ordered In0.75Ga0.25Te, freestanding sheet, ε_biax = +1.5% in plane / PBE+D3(BJ) / EA 4.31 eV
ordered Ga0.5Al0.5N (No. 156), ε_biax = +1.5% in the (0001) plane / PBEsol / hole conductivity effective mass (directional harmonic mean) 0.584 m0 / E(ε) − E(0) 6.460 meV per atom / mean in-plane stress σ_∥ (positive = tensile) 6.298 GPa
Ge2SbGaTe5 (P3m1), +1.2% biaxial strain in the (0001) plane / r2SCAN (remark: doubtful: the k-mesh, or the interpolation on it, may be too coarse) / N(E) within ~0.2 eV of E_F 0.202 states/eV per atom
InAlSb2 (R3m) / RPBE+D3 / heat of formation -0.13 eV/atom
PbSnO2 (R3m), -3% biaxial strain in the (0001) plane / LDA / volume 16.9 A^3/atom
C1 Mo1 Nb1 Si1 (No. 156), P3m1 atomic arrangement with 14% mixed pairs / PBEsol / N(E) within ~0.4 eV of E_F 0.601 states/eV per atom
cubic diamond (C), (001) plane strained biaxially by +3%, remaining dimensions unchanged / PBE / calculated electronic band gap 3.34 eV; vs experiment: unstrained C (diamond, Fd-3m): band gap = 5.4 eV (298 K)
Ge1 S4 Sb2, freestanding sheet / LDA (remark: doubtful) / EA 5.78 eV
ordered GaSe0.75S0.25 (No. 156), [11-20], [0001] shear strain component = +3.6% / LDA / calculated electronic band gap 0.78 eV
Hf1 N1 Nb1 O3 (No. 4), ε_biax = -1% in the (001) plane / r2SCAN / longest Nb bond length in the first coordination shell 2.208 Å / lattice strain Δd/d_0 of the (001) planes 0.771 %
Ge1 Mn1 Pt1 (No. 194) / AM05 / net spin moment 1.21 μ_B/atom; vs experiment: Ge1 Mn1 Pt1 (P-62c): saturation moment per atom = 1.1 μB (powder, 1.8 K, SQUID magnetometry)
In2PBr, sheet, -1.2% biaxial strain in its plane / PBE+D3(BJ) (remark: doubtful: the k-points may have missed a band edge, or a crossing of bands) / calculated electronic band gap 0.29 eV
AgGaSeS (I212121), -3% biaxial strain in the (001) plane, other dimensions held / PBEsol / conduction-band effective mass 0.10 m0
fluorite HfO2 / SevenNet-0 (machine-learned potential) / lowest zone-center optical phonon frequency (negative if imaginary) 209.7 1/cm
Cl2 Zn1 (No. 166) / r²SCAN+rVV10 / calculated minimum direct energy gap 5.018 eV
Lu1 Mg3 (No. 221) / PBE+U / stiffness matrix element C44 39.39 GPa / polycrystalline Poisson's ratio ν (Hill average) 0.330
Cd5 Hg1 Se6 (No. 8), ε_[100] = +2.4%, uniaxial / PBE / calculated electronic band gap 0.31 eV
Cr1 Hf1 N2 (No. 123) / r2SCAN / net spin moment 0.76 μ_B/atom
ordered FeSe0.5Te0.5 (No. 99) / MACE-MPA-0 (machine-learned potential) (remark: doubtful: it includes the strain energy of another functional's geometry) / heat of formation -0.14 eV/atom
Al2 In1 N4 Sc1 (No. 10), ε_[001] = +0.8%, uniaxial / SevenNet-l3i5+D3(BJ) (machine-learned potential) / E(ε) − E(0) 0.687 meV per atom / σ (uniaxial, tension positive) 2.733 GPa
zinc-blende Sn0.5Ge0.5, under 4 GPa / r2SCAN / polycrystalline shear modulus in the Voigt-Reuss-Hill approximation 38.37 GPa / polycrystalline Young's modulus (Hill) 97.96 GPa / stiffness matrix element C11 108.2 GPa / stiffness matrix element C12 55.44 GPa / stiffness matrix element C44 49.29 GPa
Al1 Lu1 N4 Sc2 (No. 139), under 6 GPa / r²SCAN+D3(BJ)-ATM / volume 10.9 A^3/atom
C1 Cr1 N1 Ti1 (No. 160), ε_biax = +2% in the (0001) plane / PET-OMat-S (machine-learned potential) (remark: not the ground state) / E(ε) − E(0) 11.45 meV per atom / mean in-plane stress σ_∥ (positive = tensile) 9.951 GPa
Co1 Na5 O2 S1 (No. 123), (001) plane strained biaxially by -1.5%, remaining dimensions unchanged / PBE+U / net spin moment 0.22 μ_B/atom
ordered HgTe0.75Se0.25 (No. 215) / PBE (remark: doubtful) / longitudinal wave velocity of the polycrystalline aggregate 2.588 km/s / v_t (polycrystal) 1.188 km/s / θ_D from the mean sound velocity 121.5 K
BaSrTi2O6 (R3m) / PET-OMat-S+D3(BJ) (machine-learned potential) / volume 12.6 A^3/atom
S4 Sn1 V1 (No. 164), ε_[1-100] = -1%, uniaxial / PBE+D3(BJ) (remark: doubtful) / N(E) within ~0.2 eV of E_F 0.274 states/eV per atom / spin polarization near E_F 91.56 %
ordered Hg0.5Cd0.5O (No. 160) / SevenNet-l3i5 (machine-learned potential) (remark: without LO-TO splitting) / top zone-centre optical mode 407 1/cm
ordered Ge0.75Si1.25C (No. 6) / PBE / heat of formation 0.54 eV/atom
ordered Cd0.5Mg0.5Te (No. 156) / PBE0@PBE / calculated minimum direct energy gap 2.644 eV
ordered Mg0.5Zn0.5O (No. 12), ε_[100] = -2.4%, uniaxial / PBEsol / longest O bond length in the first coordination shell 2.153 Å / average transverse strain 0.612 %
RbLiTa2O6 (R3m) / PBE / ρ_calc 6.931 g cm⁻³ / average nearest-neighbour interatomic distance 2.027 Å / cell parameter a 5.672 Å / cell length c 14.20 Å / mean distance d_avg of the 12 nearest atoms from the Rb site 2.860 Å